Computed values

Calculations on antifluorite Li2S in Fm-3m (at 3 GPa) with HSE06 yield a calculated minimum vertical band gap of 5.833 eV.

Calculations on B2 AlCo in Pm-3m, no. 221 (uniaxially strained by +1.5% along [110]) with PBEsol yield a mean atomic volume of 11.3 A^3/atom.

In the lab, NTa (P-6m2) shows a = 2.925, c = 2.876 Å (δ, WC type, N-deficient, TaN0.80-TaN0.90). In the lab, NTa (ε, hexagonal, P-62m) shows a density of 14.3 g/cm³. With PBEsol, we obtain for θ-NTa a lattice parameter a of 2.926 Å, a c-axis lattice parameter of 2.873 Å, a ρ of 15.19 g/cm^3 and an average nearest-neighbour interatomic distance of 2.218 Å.

With PBEsol, we obtain for rock-salt MgS an electron effective mass of 0.34 mₑ.

With r²SCAN+D3(BJ), we obtain for CGe in R-3m, no. 166 (uniaxially strained by +1% along [1-100]) a calculated minimum vertical band gap of 1.805 eV.

With LAK, we obtain for LaRu4Si4Y in Cmmm, no. 65 a density of states N(E) averaged over approximately E_F ± 0.4 eV of 0.461 states/eV per atom.

Experiment gives unstrained GaSb (F-43m) a hole mobility of 0.085 m²/(V s) (300 K, pure). Experiment gives unstrained GaSb (cubic, F-43m) an electron mobility of 4000 cm²/(V s) (300 K). With PBEsol on HSE06 bands + spin-orbit coupling, we obtain for GaSb (biaxial ε_∥ = -2%, (001) plane) a one-third of the trace of the electron mobility tensor at 300 K of 2550 cm² V⁻¹ s⁻¹, an average electron mobility in the strained plane at 300 K of 2570 cm² V⁻¹ s⁻¹, a μ_e at 300 K (⊥ strained plane) of 2509 cm² V⁻¹ s⁻¹, a μ_p at 300 K (isotropic average) of 3400 cm² V⁻¹ s⁻¹, a mean mobility of holes parallel to the strained plane at 300 K of 4140 cm² V⁻¹ s⁻¹ and a p-type carrier mobility at 300 K, perpendicular to the plane of applied strain of 1919 cm² V⁻¹ s⁻¹.

With PET-OMAD-S (machine-learned potential), we obtain for CsCl-type AgSc a VRH shear modulus G of 32.16 GPa, an E_VRH of 85.74 GPa, an elastic constant C11 of 107.4 GPa, an elastic constant C12 of 74.54 GPa, an elastic constant C44 of 50.30 GPa and a ν_VRH of 0.333.

Experiment gives AlAs (F-43m) a Poisson's ratio of 0.27, a longitudinal speed of sound of 5.7 km/s (approximate, derived from GaAs/AlAs superlattice line frequencies with elastic model, along growth axis, Raman folded acoustic phonons) and a Debye temperature of 417 K (cubic, 300 K). Calculations on AlAs with PET-OMAD-S (machine-learned potential) yield a ν_VRH of 0.270, a polycrystalline P-wave velocity of 5.613 km/s, an isotropic aggregate V_S of 3.152 km/s and a θ_D from elastic constants of 367.8 K.

Experimentally, La (Fm-3m) has a C11 of 34.5 GPa (fcc, single crystal, 298 K, metastable fcc phase), a C12 of 20.4 GPa (fcc, single crystal, 298 K, metastable fcc phase), a C44 of 18 GPa (fcc) and a Poisson's ratio of 0.28 (fcc, polycrystal, derived from measured elastic moduli). Experimentally, La (P63/mmc) has a Young's modulus of 36.6 GPa (298 K). Experimentally, La (dhcp, P63/mmc) has a shear modulus of 14.9 GPa. With PET-OMAD-S (machine-learned potential), we obtain for fcc La a VRH shear modulus G of 1.61 GPa, an E_VRH of 4.74 GPa, an elastic constant C11 of 30.51 GPa, an elastic constant C12 of 26.47 GPa, an elastic constant C44 of 1.39 GPa and a ν_VRH of 0.472.

Calculations on body-centered cubic Li (initial space group I-43d) with WC yield a density of states N(E) averaged over approximately E_F ± 0.4 eV of 0.471 states/eV per atom and an energy relative to bcc of 0.00 meV atom⁻¹.

Experimentally, CdTe (F-43m) at ambient pressure has a band gap of 1.5 eV (bulk). Calculations on zinc-blende CdTe in F-43m (at 1.5 GPa) with WC yield a calculated bandgap energy of 0.80 eV.

With PBEsol, we obtain for H2Li2Pd in I4/mmm, no. 139 an E_f of -0.46 eV/atom.

With LDA, we obtain for GeSi2Sn in P-4m2, no. 115 ((001) in-plane biaxial strain of +2%, no out-of-plane cell relaxation) a strain energy E_s of 9.384 meV atom⁻¹ and a mean in-plane stress (negative in compression) of 3.078 GPa.

With LDA, we obtain for CuLi2Sb in P63/mmc, no. 194 a density of states N(E) averaged over approximately E_F ± 0.2 eV of 0.084 states/eV per atom.

Calculations on Au3CuSc4 in Im-3m, no. 229 with AM05 (remark: doubtful: the cell and its end members may not have kept one structure) yield an energy of mixing ΔE_mix (reference states: ScAu and ScCu, both in space group Pm-3m) of 3.721 meV atom⁻¹.

Calculations on Nb3Ni in Pm-3m, no. 221 with PBEsol yield a mean atomic volume of 15.9 A^3/atom.

Calculations on HfMoN in P3m1, no. 156 with r2SCAN yield a K_0 of 237 GPa.

Calculations on delta-Al3Ni2 in P-3m1 with PBEsol yield a phonon-limited basal-plane resistivity at 300 K of 4.659 μΩ·cm, a ρ_ph(300 K) along c of 6.562 μΩ·cm, a λ_e-ph of 0.136 and an electronic mean free path ℓ at 300 K of 28.56 nm.

In the lab, Ba2GeO4 (orthorhombic, Pnma) shows a density of 5.71 g/cm³. With r2SCAN, we obtain for Ba2GeO4 in I4/mmm, no. 139 a ρ of 6.567 g/cm^3, an average nearest-neighbour interatomic distance of 2.156 Å, a lattice parameter a of 3.993 Å, a c-axis lattice parameter of 13.05 Å and an average of the 6 shortest interatomic distances from the Ge site of 1.956 Å.

Experimentally, SeZn (F-43m) at ambient pressure has a band gap of 2.71 eV (298 K). With GW (G0W0@PBE), we obtain for SeZn (at p = 0.5 GPa) a calculated bandgap energy of 2.16 eV.

With PBE+D3(BJ), we obtain for AlGaO3 in R3m, no. 160 (biaxial ε_∥ = -0.5%, (0001) plane) a lattice parameter a of 3.004 Å, a c-axis lattice parameter of 19.97 Å, a ρ of 4.619 g/cm^3, an average nearest-neighbour interatomic distance of 1.854 Å, a minimum distance from Ga to its nearest neighbors of 1.835 Å and a distance from gallium to the furthest atom in its first coordination sphere of 1.840 Å.

Measurements on O3PbTi (P4mm) find a volume of 12.66 Å³/atom (90 K, diffraction). Calculations on tetragonal O3PbTi in P4mm, no. 99 with r2SCAN yield a mean atomic volume of 13.1 A^3/atom.

Calculations on Rb4BrF3 in Pm-3m with PET-OMAD-S (machine-learned potential) yield a VRH shear modulus G of 11.37 GPa, an E_VRH of 29.24 GPa, a highest Γ-point phonon frequency of the simulation cell of 184.9 cm⁻¹, a ν_VRH of 0.285, a polycrystalline P-wave velocity of 3.299 km/s and an isotropic aggregate V_S of 1.807 km/s.

In experiments on unstrained PdTe2 (P-3m1), the band gap is 0 eV (a metal, no gap). Calculations on 1T-PdTe2 ((0001) in-plane biaxial strain of +2.4%, no out-of-plane cell relaxation) with RPBE yield a calculated bandgap energy of 0.00 eV.

Calculations on Pt5Y in P6/mmm, no. 191 with PBEsol yield a ρ_0 × λ (∥ c) of 6.555 10⁻¹⁶ Ω m².

With PBEsol, we obtain for AuLi3 in Fm-3m, no. 225 (uniaxially strained by -1.5% along [001]) (remark: doubtful: the differences between the cells may be largely numerical noise or rounding) a ⟨ρλ⟩ (orientational average) of 12.07 10⁻¹⁶ Ω m², a basal-plane ρλ of 12.03 10⁻¹⁶ Ω m² and a ρ_0 × λ (∥ c) of 12.16 10⁻¹⁶ Ω m².

With LDA, we obtain for CuGeLi2 in F-43m, no. 216 a mean atomic volume of 12.1 A^3/atom.

With PBEsol, we obtain for Li3Sb in Fm-3m a VRH shear modulus G of 27.93 GPa, an E_VRH of 65.80 GPa, an elastic constant C11 of 49.06 GPa, an elastic constant C12 of 26.57 GPa and an elastic constant C44 of 50.48 GPa.

With PBEsol, we obtain for hexagonal NiSe in P63/mmc a frequency of the lowest Γ-point optical mode (negative values denote imaginary frequencies) of 97.08 cm⁻¹.

When unstrained AlCuO2 (R-3m) is measured, the volume is 10.04 Å³/atom (diffraction). Calculations on delafossite AlCuO2 in R-3m, no. 166 (biaxial ε_∥ = -3%, (0001) plane) with PBEsol yield a mean atomic volume of 9.4 A^3/atom.

With r2SCAN, we obtain for AuGa in P4/nmm, no. 129 a density of states N(E) averaged over approximately E_F ± 0.2 eV of 0.283 states/eV per atom, a ħω_p (directional average) of 6.855 eV, an in-plane Drude plasma frequency of 6.873 eV, a c-axis unscreened plasma energy of 6.820 eV, a ⟨ρλ⟩ (orientational average) of 11.88 10⁻¹⁶ Ω m² and a basal-plane ρλ of 11.87 10⁻¹⁶ Ω m².